{"compound": "C", "space_group": "#166", "method": "DFT-LDA", "average volume per atom [Å³ per atom]": 8.9, "experimental value": "C (Fd-3m): volume = 5.67 Å³/atom (293 K, diffraction)"}
{"compound": "YTe", "space_group": "#187", "method": "GGA-PBE", "formation energy from the elements [eV/atom]": -1.31}
{"compound": "tetragonal ZrO2", "system": "+3% equibiaxial strain in (001)", "method": "DFT-LDA", "calculated Eg^dir [eV]": 3.416, "experimental value": "ZrO2 (tetragonal, P42/nmc): smallest direct gap = 5.87 eV (film, nanostructure, 5 nm layers in Al2O3 nanolaminate, Al2O3 absorption subtracted, optical transmission and reflection)"}
{"compound": "anatase TiO2", "space_group": "#141", "system": "+4.5% biaxial strain parallel to (110), zero out-of-plane strain", "method": "Buckingham (force field)", "strain-induced change in total energy [meV/atom]": 47.11, "average in-plane stress (tensile positive) [GPa]": 13.46}
{"compound": "AgAl3", "space_group": "I4/mmm", "method": "r²SCAN", "average volume per atom [Å³ per atom]": 16.5}
{"compound": "marcasite-type OsP2", "method": "GGA-PBE", "calculated energy gap [eV]": 0.78, "experimental value": "band gap = 1.2 eV (C18)"}
{"compound": "fcc Ir", "system": "4 GPa", "method": "MEAM (force field)", "average volume per atom [Å³ per atom]": 14.0, "experimental value": "Ir (Fm-3m) at ambient pressure: volume = 14.15 Å³/atom (diffraction)"}
{"compound": "ScGaAlN3", "space_group": "#107", "method": "PET-MAD-S 1.6 (machine-learned potential)", "average volume per atom [Å³ per atom]": 9.7}
{"compound": "K4HI3", "space_group": "#221", "method": "AM05", "remark": "doubtful: the cell and its end members may not have kept one structure", "ΔH_mix relative to KI (Fm-3m) and KH (Fm-3m) [meV/atom]": 68.02}
{"compound": "beta-cristobalite SiO2", "space_group": "#122", "system": "uniaxial strain ∥ [001]: -1%", "method": "WC", "calculated energy gap [eV]": 5.95, "experimental value": "unstrained SiO2 (amorphous, fused silica): band gap = 9.0 eV (298 K)"}
{"compound": "AlBN2", "space_group": "R3m", "system": "-1% biaxial strain in the (11-20) plane", "method": "GW (G₀W₀@PBE)", "calculated Eg^dir [eV]": 5.509}
{"compound": "3C-SiC", "space_group": "F-43m", "system": "+2.4% uniaxial strain along [110], other dimensions held", "method": "HSE06@PBE", "calculated Eg^dir [eV]": 5.503, "experimental value": "unstrained SiC (cubic, F-43m): smallest direct gap = 6.0 eV (300 K)"}
{"compound": "tetragonal AgGaS2", "method": "GGA-PBEsol", "bulk modulus K [GPa]": 73, "experimental value": "bulk modulus = 66.8 GPa"}
{"compound": "Al", "space_group": "#225", "system": "uniaxial strain ∥ [001]: +2%", "method": "GGA-PBEsol", "basal-plane ρe-ph at 300 K [micro-ohm cm]": 2.451, "c-axis ρe-ph at 300 K [micro-ohm cm]": 2.389, "λe-ph": 0.427, "electron mean free path at 300 K [nm]": 22.16, "experimental value": "unstrained Al (Fm-3m): resistivity = 2.7 μΩ cm, electron–phonon coupling constant = 0.38 (by McMillan's formula); unstrained Al (fcc, Fm-3m): resistivity = 2.65 μΩ cm (300 K)"}
{"compound": "MgAl2GeN4", "space_group": "#82", "system": "with the lattice vectors of MgGa2GeN4", "method": "HSE06@PBE", "calculated energy gap [eV]": 4.00}
{"compound": "hexagonal diamond Sn", "space_group": "P63/mmc", "method": "PET-OMAD-S (machine-learned potential)", "bulk modulus K [GPa]": 41, "experimental value": "Sn (I41/amd): bulk modulus = 55 GPa (298 K)"}